DFT results

Ru2IrSi3 in P4/mmm; DFT-r2SCAN; lattice constant a: 2.957 Å; lattice constant c: 8.698 Å; density: 10.45 g/cm³; mean distance to the nearest neighbour: 2.533 Å; shortest distance between two atoms: 2.522 Å
Rh2Al5 in P6_3/mmc, Zn_Al (next to 8 Al and 4 Rh), substituted fraction x = 1/20; DFT-r2SCAN; lattice constant a: 7.873 Å; lattice constant c: 7.877 Å; mean distance from the doped site to its 12 nearest neighbours: 2.798 Å; change in volume per atom: -0.146 %
BaZrSiO5 in C2/c, Sr_Ba, substituted fraction x = 1/4; DFT-r2SCAN; lattice constant a: 7.007 Å; lattice constant b: 9.372 Å; lattice constant c: 7.537 Å; mean distance from the doped site to its 7 nearest neighbours: 2.626 Å; change in volume per atom: -1.524 %
WOBr2I2 in C2/m; r²SCAN+rVV10; lattice constant a: 13.22 Å; lattice constant b: 3.773 Å; lattice constant c: 9.173 Å
LaZrNO2 in Pnma; DFT-r2SCAN; lattice constant a: 5.778 Å; lattice constant b: 8.491 Å; lattice constant c: 5.742 Å
2H-NbS2, Br_S, Br doping level: 6.25%; r²SCAN+rVV10; lattice constant a: 3.345 Å; lattice constant c: 12.19 Å; mean distance from the doped site to its 3 nearest neighbours: 2.701 Å; change in volume per atom: 1.665 %
MgO2 in Pa-3; DFT-HSE06; lattice constant a: 4.834 Å [measured: MgO2 (Pa-3): a = 4.839 Å (nanostructure, powder XRD matched to a JCPDF card)]
Ag2TeSe4 in Pbam; DFT-r2SCAN; lattice constant a: 6.034 Å; lattice constant b: 14.62 Å; lattice constant c: 3.979 Å
Sr3SiO5 in P4/ncc, Bi substituting for Sr (6-fold site), 1 in 12; DFT-HSE06; lattice constant a: 7.034 Å; lattice constant c: 10.71 Å; mean distance from the doped site to its 6 nearest neighbours: 2.626 Å; change in volume per atom: -0.376 %
V5Rh4Pd in P4/mmm, Ti_V (site 1 of 3), Ti doping level: 10%; DFT-r2SCAN; lattice constant a: 2.720 Å; lattice constant c: 18.43 Å; mean distance from the doped site to its 12 nearest neighbours: 2.691 Å; change in volume per atom: 0.944 %
cinnabar-type HgSe in P3221; r²SCAN+D3(BJ); lattice constant a: 4.317 Å; lattice constant c: 9.809 Å
PbGeTeO6 in P312; DFT-r2SCAN; lattice constant a: 5.102 Å; lattice constant c: 5.481 Å [measured: a = 5.089, c = 5.449 Å (powder, X-ray diffraction)]
Y2AgSn in P4/mmm, Li_Ag, substituted fraction x = 1/8; DFT-r2SCAN; lattice constant a: 5.028 Å; lattice constant c: 4.018 Å; mean distance from the doped site to its 14 nearest neighbours: 3.414 Å; change in volume per atom: 0.355 %
VMoO5 in P4/n, W substituting for Mo, 1 in 4; DFT-PBEsol; lattice constant a: 6.592 Å; mean distance from the doped site to its 4 nearest neighbours: 1.779 Å; change in volume per atom: 0.513 %
LaYBC2 in I4mm; DFT-r2SCAN; lattice constant a: 3.798 Å; lattice constant c: 11.05 Å
Zr2Ta3Si4 in P21/c; DFT-r2SCAN; lattice constant a: 6.856 Å; lattice constant b: 6.850 Å; lattice constant c: 6.699 Å
ordered HgIn0.5Al0.5Cl2 in Cm; DFT-r2SCAN; lattice constant a: 6.151 Å; lattice constant b: 13.09 Å; lattice constant c: 6.351 Å
CdSnSiO5 in C2/c; DFT-HSE06; lattice constant a: 6.855 Å; lattice constant b: 8.673 Å; lattice constant c: 7.313 Å
Ti3NbN in R-3m; DFT-r2SCAN; lattice constant a: 5.894 Å; lattice constant c: 7.216 Å
scheelite-type CaMoO4 in I4_1/a, Co_Mo, substituted fraction x = 1/4; DFT-r2SCAN; lattice constant a: 5.196 Å; lattice constant c: 11.41 Å; mean distance from the doped site to its 4 nearest neighbours: 1.677 Å; change in volume per atom: -0.900 %
Li3BaTa4O12 in Im-3; DFT-r2SCAN; lattice constant a: 7.721 Å
zinc-blende GaSb in F-43m, P substituting for Sb, 1 in 16; DFT-PBEsol; lattice constant a: 6.068 Å; mean distance from the doped site to its 4 nearest neighbours: 2.414 Å; change in volume per atom: -2.182 %
SnZnSe2 in P6_3mc; r²SCAN+D3(BJ); lattice constant a: 3.966 Å; lattice constant c: 16.09 Å
hexagonal perovskite BaNiO3, Ca_Ba, substituted fraction x = 1/6; DFT-HSE06; lattice constant a: 5.575 Å; lattice constant c: 4.770 Å; mean distance from the doped site to its 12 nearest neighbours: 2.841 Å; change in volume per atom: -2.561 %